First-principles data

| crystal | symmetry | theory | bulk modulus [GPa] | experiment |
|---|---|---|---|---|
| Nb3Cu | P4/nmm | r²SCAN | 173 | - |
| LaAlS3 | C2/c | r2SCAN+rVV10 | 53 | - |
| Gd5Si3O12N | P63/m | r²SCAN | 128 | - |
| La4Ti26N39 | P1 | r²SCAN | 158 | - |
| BaSiC3 | P63/mmc | r²SCAN | 105 | - |
| rhombohedral perovskite LaNiO3 | - | r²SCAN | 186 | bulk modulus 188 GPa (powder, room-temperature measurement) |
| RbCu2Al3O6 | R-3m | r²SCAN | 164 | - |
| Sc3AuZn2N | Fd-3m | r²SCAN | 121 | - |